Simulation summary

(11-20)-oriented TaNbCN surface (R3m), 6.3 Å thick film
functional: GGA-PBE
work function Φ: 3.87 eV

IrO2 (P42/mnm), (110) surface, 16.0 Å film
functional: GGA-PBE
work function Φ: 5.99 eV

(11-20)-oriented delta-tungsten mononitride surface (P-6m2), 8.5 Å thick film
functional: GGA-PBE
work function Φ: 4.49 eV
measured: WN (phase not stated): work function 5 eV (capacitor top electrode material)

1T-titanium(IV) telluride, sheet, 2 ML
functional: optB86b-vdW
work function Φ: 5.06 eV
measured: TiTe2 (1T-CdI2 type, P-3m1): work function 5.5 eV ((001) face, very-low-energy electron diffraction)